Computed values

monoclinic NbO<sub>5</sub>Ta (Pm) (at a pressure of 12 GPa) was studied in GW (G₀W₀@PBEsol), where its calculated electronic band gap equals 4.20 eV.
Within HSE06@PBE, rhombohedral ordered Mg<sub>0.5</sub>Zn<sub>0.5</sub>GeO<sub>3</sub> (R3) is found to have a calculated electronic band gap of 4.89 eV.
Within HSE06, a sheet of HfS2 is found to have a calculated electronic band gap of 2.01 eV.
tetragonal HfO<sub>2</sub> (P4<sub>2</sub>/nmc) ((001) in-plane biaxial strain of +1%) was studied in PBE0@PBE, where its calculated electronic band gap equals 7.14 eV. Experiment gives unstrained HfO2 (phase not stated) a band gap of 5.68 eV (approximate value).
zincochromite (Cr<sub>2</sub>O<sub>4</sub>Zn) ((001) in-plane biaxial strain of -1.2%) was studied in r2SCANh (remark: not the ground state), where its calculated electronic band gap equals 3.51 eV.
Ca2HfZrO6 (P4/mmm) was studied in HSE06@PBE, where its calculated electronic band gap equals 5.36 eV.
rhombohedral ordered PbHf<sub>0.5</sub>Ti<sub>0.5</sub>O<sub>3</sub> (R3m) was studied in PBE+U, where its calculated electronic band gap equals 2.72 eV.
In4Te5O (Cm) was studied in HSE06@PBE, where its calculated electronic band gap equals 1.32 eV.
Within PBEsol, orthorhombic CoFeNiPd (Pmmm) ((100) in-plane biaxial strain of +1.5%) is found to have a calculated electronic band gap of 0.00 eV.
Within PBE, trigonal As<sub>3</sub>BGa<sub>2</sub> (P3m1) is found to have a calculated electronic band gap of 0.00 eV.
Within GW (G₀W₀@PBEsol), rutile O<sub>2</sub>Ti is found to have a calculated electronic band gap of 3.13 eV. Experimentally, it has a band gap of 3.03 eV (rutile, bulk).
Within PBE, a free-standing 2D crystal of BiSbTe<sub>3</sub> is found to have a calculated electronic band gap of 0.77 eV.
orthorhombic O<sub>3</sub>SiZn (Ibam) (-0.75% [100] uniaxial strain) was studied in HSE06@PBE, where its calculated electronic band gap equals 5.46 eV.
Within HSE06@PBE, SnPbSSe (P3m1) is found to have a calculated electronic band gap of 1.07 eV.
tetragonal ordered Hf<sub>0.5</sub>Zr<sub>0.5</sub>O<sub>2</sub> (I-4m2) (with the lattice vectors of HfTiO<sub>4</sub>) was studied in GW (G₀W₀@PBE), where its calculated electronic band gap equals 6.01 eV.
vacancy-ordered double perovskite Cs2SnCl6 (Fm-3m) was studied in r2SCAN0, where its calculated electronic band gap equals 5.08 eV. Experiment gives it an optical gap of 4.66 eV (diffuse reflectance).
V6Cu2CO (P4/mmm) (+3% biaxial strain in the (001) plane) was studied in revTPSS, where its calculated electronic band gap equals 0.00 eV.
monoclinic ordered Sn<sub>0.5</sub>Ge<sub>1.5</sub>SiN<sub>4</sub> (Pm) ((001) in-plane biaxial strain of +1%) was studied in HSE06@PBE, where its calculated electronic band gap equals 3.83 eV.
tetragonal LaNbO<sub>4</sub> (P-4m2) (with the lattice vectors of LuNbO<sub>4</sub>) was studied in HSE06@PBE, where its calculated electronic band gap equals 2.85 eV. In experiments on unstrained LaNbO4 (monoclinic fergusonite, C2/c), the band gap is 4.35 eV (powder, UV-vis diffuse reflectance).
pyrite RuS<sub>2</sub> (at a pressure of 6 GPa) was studied in HSEsol, where its calculated electronic band gap equals 1.70 eV. In the lab, RuS2 (pyrite, Pa-3) at ambient pressure shows a band gap of 1.3 eV (indirect, approximate, optical absorption).
trigonal ordered Si<sub>0.5</sub>Ge<sub>0.5</sub> (P3m1) (at a pressure of 4 GPa) was studied in mBJ (remark: doubtful: the k-points may have missed a band edge, or a crossing of bands), where its calculated electronic band gap equals 0.83 eV. When Si0.5Ge0.5 (alloy, amorphous) is measured, the optical gap is 1.43 eV (film, hydrogenated a-Si,Ge:H, about 50 at.% Ge, magnetron sputtered, Tauc plot).
tetragonal ordered Cd<sub>0.5</sub>Zn<sub>0.5</sub>O (P-4m2) (shear strain of +1.5% between the [110] and [001] directions) was studied in PBE, where its calculated electronic band gap equals 0.00 eV.
trigonal ordered AlTe<sub>0.5</sub>Se<sub>0.25</sub>S<sub>0.25</sub> (P3m1) (-1% [1-100] uniaxial strain) was studied in HSE06@PBE, where its calculated electronic band gap equals 1.41 eV.
Within LDA, vacancy-ordered double perovskite Br<sub>6</sub>Rb<sub>2</sub>Sn ((110) in-plane biaxial strain of +3%) is found to have a calculated electronic band gap of 0.45 eV.